crystal & space group & system & functional & remark & formation energy [eV per atom] & experiment \\
\hline
Sb2InP3 & P-6m2 & - & GGA-PBEsol & - & 0.21 & - \\
cubic PbTiO3 & Pm-3m & started as Pmmm & GGA-PBE & doubtful: it includes the strain energy of another functional's geometry & -2.25 & PbTiO3 (distorted CaTiO3 type, P4mm): formation enthalpy -286.5 kcal/mol (298 K) \\
HgBe₃O₄ & I4̄2m & - & PBE+D3(BJ) & - & -1.89 & - \\
Ta₃Pb₃C₄Ge₂ & P3m1 & - & PET-OMat-S (machine-learned potential) & doubtful: it includes the strain energy of another functional's geometry & 0.68 & - \\
SnMgSb₂ & Ima2 & - & GGA-PBEsol & - & -0.08 & - \\
Al₂InN₃ & P3m1 & - & MACE-MPA-0+D3(BJ) (machine-learned potential) & - & -0.96 & - \\
zirconium disulphide & P4₂/nmc & - & GGA-PBEsol & - & -1.42 & ZrS2 (P-3m1): formation enthalpy -135.3 kcal/mol, or -1.956 eV/atom (298 K) \\
IrCuAl & P3m1 & - & GGA-PBEsol & - & -0.21 & - \\
W₄N₃ & I4/mmm & - & LDA & doubtful: it includes the strain energy of another functional's geometry & -0.46 & - \\
ordered Ta₀.₄Nb₀.₆P & Amm2 & - & WC & doubtful: it includes the strain energy of another functional's geometry & -1.06 & - \\
PNbO₄ & Cmmm & - & LDA & - & -2.42 & - \\
Pd4AuCuSn2 & Amm2 & - & PET-OMat-S (machine-learned potential) & - & -0.36 & - \\
W₃Al & Fm3̄m & - & MACE-MPA-0 (machine-learned potential) & - & 0.12 & - \\
beta-trigermanium tetranitride & P6₃/m & - & PW91 & doubtful: it includes the strain energy of another functional's geometry & 0.00 & Ge3N4 (phase not stated): formation enthalpy -68.2 kJ/mol (298 K) \\
BaNaSi4 & P2/m & - & LDA & doubtful: it includes the strain energy of another functional's geometry & -0.19 & - \\
molybdenum monocarbide & P3m1 & - & LDA & - & 0.20 & MoC (phase not stated): formation enthalpy -8.368 kJ/mol (298 K) \\
ordered Ta₀.₇₅Nb₀.₂₅C & Pmmm & - & PET-MAD-S 1.6 (machine-learned potential) & - & -0.73 & - \\
silicon(IV) oxide & C2/c & - & GGA-PBE & - & -2.81 & SiO2 (α): formation enthalpy -910.7 kJ/mol, or -3.146 eV/atom (single crystal, 298.15 K, calorimetry) \\
Lu2InGaSe6 & P-6m2 & - & MACE-MPA-0+D3(BJ) (machine-learned potential) & - & -1.07 & - \\
Sn3Pb3SeS2Te3 & Cm & - & LDA & doubtful: it includes the strain energy of another functional's geometry & -0.37 & - \\
ZnGeSe2 & R-3m & - & PET-MAD-S 1.6 (machine-learned potential) & - & -0.34 & - \\
gallium monophosphide & P6̄m2 & - & GGA-PBE & - & 0.10 & GaP (sphalerite, F-43m): formation enthalpy -24.9 kcal/mol (298 K, from cell with black phosphorus, emf) \\
Fe₃RuSi₄ & R3 & - & GGA-PBEsol & - & -0.63 & - \\
BiAlSr₂O₆ & P4/mmm & - & SCAN & doubtful: it includes the strain energy of another functional's geometry & -2.42 & - \\
Ga₂NBr & P3m1 & - & LDA & doubtful: it includes the strain energy of another functional's geometry & -0.33 & - \\
In₃Ni₂ & P3̄m1 & - & GGA-PBE & - & -0.16 & formation enthalpy -104 kJ/mol (at 298 K) \\
GeZn2PAs & P4mm & - & LDA & doubtful: it includes the strain energy of another functional's geometry & 0.16 & - \\
GeSiCSn & R3m & - & r2SCAN+rVV10 & doubtful: it includes the strain energy of another functional's geometry & 0.39 & - \\
Pd2Te2SeS & P3m1 & - & r2SCAN+rVV10 & doubtful: it includes the strain energy of another functional's geometry & -0.33 & - \\
AlIn3As4 & P-43m & - & r²SCAN & - & -0.44 & - \\
Ga₃MnHo & P4/mmm & - & GGA-PBE & - & -0.39 & - \\
molybdenum diboride & P6₃/mmc & - & vdW-DF & doubtful: it includes the strain energy of another functional's geometry & -0.38 & MoB2 (hexagonal, P6/mmm): formation enthalpy -0.332 eV/atom (298 K) \\